First-principles data

epsilon-FeSi [P213]; DFT (r2SCAN) (remark: without LO-TO splitting); highest Γ-point phonon frequency 457 cm-1 [lab value: highest zone-centre phonon 454 cm⁻¹ (cubic B20, single crystal, 4 K, far-infrared reflectivity)]